Calculated properties

compound & space group & case & method & volume V from the Hammer–Hansen–Nørskov functional (RPBE) [Å3/atom] & ΔEf (RPBE) [eV atom⁻¹] & observed \\
\hline
HgNi & Pm-3m, no. 221 & compare: mixture & RPBE & 16.15 & 0.379 & HgNi (P4/mmm): volume = 13.99 Å³/atom (diffraction) \\